1. LiGaO$_2$ (space group P4/mmm), uniaxial ε_[001] = +1.6%, ε$_⊥$ = 0: HSE06@PBE calculated minimum direct energy gap 2.951 eV [measured: unstrained LiGaO2 (Pna21): band gap = 5.6 eV (powder, optical band gap)]
2. SnSi$_3$ (space group P3): HSE06@PBE calculated minimum direct energy gap 0.929 eV
3. InGa$_5$N$_6$ (space group Cm): PBE0@PBE calculated minimum direct energy gap 3.095 eV
4. rutile-type ZrO2 (space group P42/mnm): GW (G₀W₀@PBE) calculated minimum direct energy gap 5.204 eV [measured: ZrO2 (monoclinic, P21/c): smallest direct gap = 5.3 eV (electron energy loss spectroscopy)]
5. NaAuF$_4$ (space group I4/mcm): PBE+D3(BJ) calculated minimum direct energy gap 2.055 eV
6. ScGaO$_3$ (space group R32), +2.4% (0001) biaxial strain, out-of-plane dimension fixed: vdW-DF-cx calculated minimum direct energy gap 3.215 eV
7. Be2YN2Cl (space group P-6m2): GW (G₀W₀@PBE) calculated minimum direct energy gap 3.266 eV
8. SnCdO$_2$ (space group P4mm), P = 3 GPa: HSE06@PBE calculated minimum direct energy gap 1.417 eV
9. PbCdS$_2$ (space group R$\bar{3}$m), same cell size and shape as PbHgS$_2$: PBEsol calculated minimum direct energy gap 0.974 eV
10. wurtzite ZnS (space group P63mc), +2.4% biaxial strain in the (0001) plane: HSE06@PBE calculated minimum direct energy gap 3.016 eV [measured: unstrained ZnS (2H, P63mc): band gap = 3.91 eV (2 K, gap at Gamma)]
11. LaYAl$_2$O$_6$ (space group R32), under biaxial strain of -1.5% in the (0001) plane: GW (G₀W₀@PBE) calculated minimum direct energy gap 6.798 eV
12. Sc$_4$GaN$_5$ (space group Immm), same cell size and shape as Sc$_4$InN$_5$: HSE03 calculated minimum direct energy gap 1.715 eV
13. cubic perovskite SrTiO$_3$, +1% (001) biaxial strain, out-of-plane dimension fixed: HSE06 calculated minimum direct energy gap 3.576 eV [measured: unstrained SrTiO3 (perovskite, Pm-3m): smallest direct gap = 3.75 eV (ellipsometry)]
14. CdCl$_2$ (space group R$\bar{3}$m), under biaxial strain of +1% in the (0001) plane: LDA (VWN) calculated minimum direct energy gap 3.177 eV [measured: unstrained CdCl2 (R-3m): band gap = 6.4 eV (single crystal, near-normal-incidence reflectance)]
15. ReSTe (space group F$\bar{4}$3m): HSE06 calculated minimum direct energy gap 1.156 eV
16. Hf$_3$Zr$_2$Se$_{10}$ (space group P$\bar{3}$m1), under biaxial strain of +0.5% in the (0001) plane: LDA (remark: doubtful: the gap is so narrow that the bands may be crossed or inverted) calculated minimum direct energy gap 0.862 eV
17. Ca$_2$PbZrO$_6$ (space group Fm$\bar{3}$m), same cell size and shape as Sr$_2$PbZrO$_6$: HSE06@PBE calculated minimum direct energy gap 4.331 eV
18. Cs$_2$ZnS$_2$ (space group Ibam), +4.5% (001) biaxial strain, out-of-plane dimension fixed: LDA calculated minimum direct energy gap 2.459 eV
19. rutile TiO$_2$ (space group P4$_2$/mnm), under biaxial strain of +0.75% in the (100) plane: HSE06 calculated minimum direct energy gap 3.324 eV [measured: unstrained TiO2 (rutile, P42/mnm): smallest direct gap = 3.2 eV]
20. wurtzite BN, under biaxial strain of -2% in the (11$\bar{2}$0) plane: PBEsol calculated minimum direct energy gap 8.071 eV [measured: BN (hexagonal (layered), P63/mmc): smallest direct gap = 6.42 eV (film, 300 K, photocurrent excitation spectroscopy)]
21. perovskite-type RbNbO3 (space group Amm2), -4.5% biaxial strain in the (001) plane: PW91 calculated minimum direct energy gap 2.975 eV
22. Si$_2$CO$_6$ (space group C2), under biaxial strain of -0.5% in the (001) plane: PBE0@PBE calculated minimum direct energy gap 9.457 eV
23. cristobalite-type BPO4 (space group I-4), +0.5% uniaxial strain along [100]: PBE calculated minimum direct energy gap 7.353 eV
24. In$_2$O$_3$ (space group R3m): GLLB-SC calculated minimum direct energy gap 2.394 eV [measured: In2O3 (Ia-3): optical gap = 3.75 eV (undoped)]